Calculated properties

AgCuBr6 (space group R-3) / HISS / V/N: 27.3 Å³/atom
GeSi2 (space group I-4m2) / LDA / V/N: 20.3 Å³/atom
Ga2Zn2MgBa (space group P-3m1) / r²SCAN / V/N: 22.1 Å³/atom
W4HfSc (space group F-43m) / SCAN / V/N: 17.9 Å³/atom
Ir3Mg (space group Imm2) / HSE12 / V/N: 14.1 Å³/atom
ferroelectric NaNO2 / PBEsol / V/N: 13.4 Å³/atom; vs lab value: volume = 13.83 Å³/atom (diffraction)
Rb2SCl4IBr (space group I4mm) / r²SCAN / V/N: 30.7 Å³/atom
AgCs2GaF6 (space group P-3m1) / LDA / V/N: 18.6 Å³/atom